| Formula | Space group | Method | Remark | Atomic volume [Å3/atom] | experiment |
|---|---|---|---|---|---|
| LuSc₃C₂F₄ | Cm, No. 8 | HSE06 | - | 13.4 | - |
| KTlTe2 | I4/mcm | HSE06 | - | 35.9 | - |
| Sc4AsTe4 | I4/m | PET-OMAD-S (machine-learned potential) | - | 25.7 | - |
| Sc₂Ag₂HfZrS₈ | C2/m, No. 12 | PET-OMat-S (machine-learned potential) | - | 22.2 | - |
| Pd₃V₂S₈ | P3̄m1, No. 164 | PET-MAD-S 1.6+D3(BJ) (machine-learned potential) | doubtful: it relaxed to a cell whose proportions differ from the given one's by over 8% | 21.5 | - |
| Sr₃FeSn₂O₉ | P3̄m1, No. 164 | r²SCAN | - | 12.7 | - |
| MoPt2Si3 | Pmc21 | PBEsol | - | 14.6 | volume = 14.57 Å³/atom (293 K, diffraction) |
| In₃SbTe₂ | C2/c, No. 15 | r²SCAN | - | 29.4 | - |
| tetragonal Y₂Ge₂O₇ | - | HSE06 | - | 13.1 | volume = 13.02 Å³/atom (diffraction) |
| RuN2 | Pnnm | PET-OMAD-S (machine-learned potential) | - | 8.8 | - |
| CsLiTeBr₆ | P312, No. 149 | SevenNet-l3i5+D3(BJ) (machine-learned potential) | - | 38.3 | - |
| BeCdSe₂ | Pmc2₁, No. 26 | PBEsol | - | 21.9 | - |